Calculated properties

Task: estimate the HSE06@PBE result for a two-dimensional crystal of 1T-SnS2 (4 layers).
Answer: computed band gap Eg 2.19 eV
Experiment gives SnS2 (P-3m1) a band gap of 2.27 eV (monolayer).

Task: estimate the rVV10 result for SnSiO4 in Cmmm.
Answer: computed band gap Eg 1.63 eV

Task: estimate the HSE06@PBE result for scheelite-type WPbO4.
Answer: computed band gap Eg 4.37 eV
In the lab, WPbO4 (I41/a) shows an optical gap of 4.2 eV (room-temperature reflectance maximum).

Q: What does RPBE give for Ba6KRb in P-6m2?
A: The computed band gap Eg is 0.00 eV.

Q: What does HSE06@PBE give for YCl3 in C2/m?
A: The computed band gap Eg is 6.09 eV.

Task: estimate the DFT (r2SCAN) result for a (11-20) slab of CSi3 in P3m1 (8.5 Å film).
Answer: computed band gap Eg 0.00 eV

Q: What does DFT-PBEsol give for a (11-20) slab of TiMnSb2 in P-3m1 (8.0 Å film)?
A: The computed band gap Eg is 0.00 eV.

Task: estimate the PBEsol+D3(BJ) result for ZnK4AsP in R3m.
Answer: computed band gap Eg 1.02 eV

Q: What does DFT (LDA) give for Sn6Ni2CoFe3 in Cmmm?
A: The computed band gap Eg is 0.00 eV.

Task: estimate the DFT-PBE result for a film with its surfaces parallel to the (111) planes of Al (about 12 Å thick, with Sn for the outermost Al).
Answer: computed band gap Eg 0.00 eV

Q: What does PBE0@PBE give for NbTaO5 in Cm?
A: The computed band gap Eg is 5.38 eV.

Q: What does MS2 give for SnPbCs2Br2Cl4 in I4/mmm?
A: The computed band gap Eg is 1.16 eV.

Task: estimate the hybrid DFT (HSE06) result for a (10-10) slab of In6PN5 in P31m (16.4 Å film).
Answer: computed band gap Eg 1.01 eV

Task: estimate the PBE0@PBE result for a (001) slab of Li4NH in I41/a (12.3 Å film).
Answer: computed band gap Eg 2.58 eV

Task: estimate the RPBE result for WNbO4 in I-4m2.
Answer: computed band gap Eg 0.00 eV

Task: estimate the PBE+D3(BJ) result for a (11-20) slab of BiAgAsI in R3m (10.4 Å film) (remark: doubtful: the cells may differ in a second way, such as a distortion that only some of them made, so their differences needn't come from the stated change).
Answer: computed band gap Eg 0.79 eV